Q: What does r2SCAN give for Bi<sub>7</sub>Cu<sub>7</sub>NaO<sub>8</sub>Se<sub>8</sub>Tc [Pm, no. 6]?
A: The formation energy per atom is -0.8 eV per atom.

Q: What does PBEsol give for D019 lanthanum trialuminide?
A: The formation energy per atom is -0.4 eV per atom.
Experimentally, LaAl3 (P63/mmc) has a formation enthalpy of -176 kJ/mol (powder, direct calorimetry).

Task: estimate the r2SCAN result for GaNiPr [P4/nmm, no. 129].
Answer: formation energy per atom -0.6 eV per atom

Task: estimate the r2SCAN result for Tm6AgTe2 [P-62m].
Answer: formation energy per atom -0.7 eV per atom

Q: What does r2SCAN give for CaGaGeLaTe<sub>2</sub> [R-3m, no. 166]?
A: The formation energy per atom is -1.2 eV per atom.

Task: estimate the LDA result for Mg<sub>5</sub>PdRh<sub>2</sub> [Immm, no. 71].
Answer: formation energy per atom -0.5 eV per atom

Task: estimate the r2SCAN+rVV10 result for BBi<sub>2</sub>Hf<sub>2</sub>Tl<sub>3</sub> [P-3m1, no. 164].
Answer: formation energy per atom -0.3 eV per atom

Q: What does r2SCAN give for Pd<sub>11</sub>TcZr<sub>4</sub> [I4/mmm, no. 139]?
A: The formation energy per atom is -0.7 eV per atom.

Q: What does r2SCANh give for Ti22Ta2O49 [Pmm2]?
A: The formation energy per atom is -3.3 eV per atom.

Q: What does r2SCAN give for PbPtTe [P2<sub>1</sub>3, no. 198]?
A: The formation energy per atom is -0.4 eV per atom.

Q: What does r2SCAN+U give for MgO<sub>13</sub>Sr<sub>4</sub>V<sub>3</sub> [P-1, no. 2]?
A: The formation energy per atom is -2.9 eV per atom.

Q: What does r2SCAN+U+rVV10 give for Ni<sub>4</sub>O<sub>8</sub>Sr [R-3m, no. 166]?
A: The formation energy per atom is -1.2 eV per atom.